Simulation summary

TiO2(B) (C2/m), -2% uniaxial strain along [010]
functional: PBEsol
atomic volume: 11.8 A^3/atom
measured: unstrained TiO2 (P42/mnm): volume 10.39 Å³/atom (diffraction)

W4MoN5 (P-6m2)
functional: PET-OMAD-S (machine-learned potential)
Hill shear modulus: 116.5 GPa
VRH Young's modulus: 314.9 GPa
C11: 536.2 GPa
C12: 212.7 GPa
C13: 280.7 GPa
C33: 564.8 GPa

wurtzite gallium(III) nitride
functional: PBEsol
atomic volume: 11.4 A^3/atom
measured: volume 11.52 Å³/atom (diffraction)

GaAl2 (C2/c)
functional: PBEsol
atomic volume: 16.7 A^3/atom